Computed values

Calculations on YMnCoGe2 (F222) with PBEsol+SOC (remark: doubtful: the result may owe much to the strain of another method's geometry) yield a net magnetic moment μ of 0.69 μ_B/atom. Calculations on MgTaCo2 (P4/mmm) (+0.8% biaxial strain in the (001) plane) with r2SCAN+rVV10 yield a net magnetic moment μ of 0.32 μ_B/atom. Calculations on CrPb2 (No. 180) with r²SCAN (remark: not the ground state) yield a net magnetic moment μ of 1.45 μ_B/atom. Calculations on Y2TiNbGe2 (P-4m2) (on the lattice of Sc2TiNbGe2) with LAK yield a net magnetic moment μ of 0.00 μ_B/atom. Calculations on BaRhSbO6 (No. 149) with LDA+SOC yield a net magnetic moment μ of 0.22 μ_B/atom. With r2SCAN+rVV10, we obtain for LaTi2Ga2 (No. 139) a net magnetic moment μ of 0.47 μ_B/atom. Calculations on Cu2InMnSe4 (No. 121) with r²SCAN yield a net magnetic moment μ of 0.50 μ_B/atom. With PBEsol+U, we obtain for CaFeOS (P21) a net magnetic moment μ of 0.00 μ_B/atom. Measurements on MnFeCoSi (F-43m) find a saturation moment per atom of 0.925 μB (quaternary Heusler, Y-type (LiMgPdSn)). With PBEsol+SOC, we obtain for quaternary Heusler MnFeCoSi a net magnetic moment μ of 1.00 μ_B/atom. Calculations on Mn2Fe2HfZrSi4 (C222) (+5.4% shear strain between [010] and [001]) with GGA-PBEsol yield a net magnetic moment μ of 0.59 μ_B/atom. With AM05, we obtain for MgFe2O3 (No. 12) (external pressure of 3 GPa) (remark: not the ground state) a net magnetic moment μ of 0.00 μ_B/atom. Calculations on SrNi (No. 194) (at the lattice parameters of BaNi) with HSE yield a net magnetic moment μ of 0.24 μ_B/atom. Calculations on O (P42/mnm) with HISS yield a net magnetic moment μ of 1.00 μ_B/atom. Calculations on CrMn2Ga (No. 225) (+2.4% (001) biaxial strain, out-of-plane dimension fixed) with SOGGA (remark: doubtful) yield a net magnetic moment μ of 0.25 μ_B/atom. Calculations on Hf3VP4 (No. 156) (at the lattice parameters of Hf3TiP4) with PBEsol+SOC yield a net magnetic moment μ of 0.05 μ_B/atom. Calculations on Ba2VO4 (No. 139) (+3% (100) biaxial strain) with vdW-DF2 yield a net magnetic moment μ of 0.14 μ_B/atom.